| compound | space group | theory | result | measured |
|---|---|---|---|---|
| ScCoIr | #74 | DFT (r2SCAN) | N_3d(EF) of Sc in states/(eV·Sc atom) 0.35; N_3d(EF) of Co in states/(eV·Co atom) 0.79; N_5d(EF) of Ir in states/(eV·Ir atom) 0.42 | - |
| Sc₄FePd₃ | #123 | DFT (r2SCAN) | average QTAIM charge of Sc 1.52 e; average QTAIM charge of Fe -1.40 e; average QTAIM charge of Pd -1.56 e | - |
| ScMnNiGe₂ | #119 | DFT (r2SCAN) | average Bader volume per Sc atom 11.9 Å3; average Bader volume per Mn atom 12.4 Å3; average Bader volume per Ni atom 14.4 Å3; average Bader volume per Ge atom 20.1 Å3 | - |
| FeCoGa2 | P4/mmm | DFT (r2SCAN) | interband imaginary permittivity ε″ at 0.5 eV 39; interband imaginary permittivity ε″ at 0.75 eV 42; interband imaginary permittivity ε″ at 1 eV 44; interband imaginary permittivity ε″ at 1.25 eV 31; interband imaginary permittivity ε″ at 1.5 eV 24; interband imaginary permittivity ε″ at 2 eV 13 | - |
| Rb₂PtNpO₆ | #139 | DFT (r2SCAN) | EFG tensor eigenvalue Vzz for Rb -0.41 ×10²¹ V/m²; (Vxx − Vyy)/Vzz at the Rb site 0.98; magnitude of CQ(Rb) 1.33 MHz; highest NQR transition frequency for Rb 0.767 MHz | - |
| Zr₃Mn₃Ge₂Si | #189 | DFT (r2SCAN) | absorption cross section per unit volume of a small sphere in water from 400 to 700 nm 14 μm²/μm³; absorption cross section per unit volume of a small sphere in water from 700 to 1350 nm 4.6 μm²/μm³ | - |
| LiNbO3 | Pnma | DFT (r2SCAN) | EFG tensor eigenvalue Vzz for Li 0.135 ×10²¹ V/m²; (Vxx − Vyy)/Vzz at the Li site 0.97; magnitude of CQ(Li) 0.130 MHz; highest NQR transition frequency for Li 0.075 MHz; EFG tensor eigenvalue Vzz for Nb 1.36 ×10²¹ V/m²; (Vxx − Vyy)/Vzz at the Nb site 0.55 | LiNbO3 (R3c): quadrupole coupling 0.0552 MHz (for Li, for ⁷Li) |
| Ti4Nb4Mo | I4/mmm | DFT (r2SCAN) | average QTAIM charge of Ti 0.84 e; average QTAIM charge of Nb -0.44 e; average QTAIM charge of Mo -1.60 e | - |
| NbPt₃Al₂ | #123 | DFT (r2SCAN) | plasma frequency ωp 5.45 eV; Fermi-surface rms average of vF 6.15 ×10⁵ m/s; electrical resistivity times electron MFP 11.8 ×10⁻¹⁶ Ω m²; smallest intraband plasma frequency 5.35 eV; maximum plasma frequency 5.50 eV; ρ0λ along the best axis 11.2 ×10⁻¹⁶ Ω m² | - |
| TlVO3 | Pbcm | DFT (r2SCAN) | NN V–O separation 1.63 Å; NN Tl–O separation 2.83 Å | - |
| Mg(NO3)2 | Pca21 | DFT (r2SCAN) | calculated Eg 4.21 eV | - |
| BaMg₉Zn₂ | #141 | DFT (r2SCAN) | average Bader volume per Ba atom 31.6 Å3; average Bader volume per Mg atom 15.7 Å3; average Bader volume per Zn atom 55.3 Å3 | - |
| MgCoSi | #62 | DFT (r2SCAN) | avg. Im ε_inter for λ from 800 to 2500 nm 32 | - |
| dimolybdenum nitride | #194 | DFT (r2SCAN) | E_form -0.34 eV per atom | Mo2N (phase not stated): formation enthalpy -0.2819 eV/atom (298 K) |
| Ni3Cu | P-6m2 | DFT (r2SCAN) | total magnetic moment per atom 0.50 μ_B/atom | - |
| MgNb₂Pd₉ | #123 | DFT (r2SCAN) | density of states at the Fermi level 0.23 per eV per atom | - |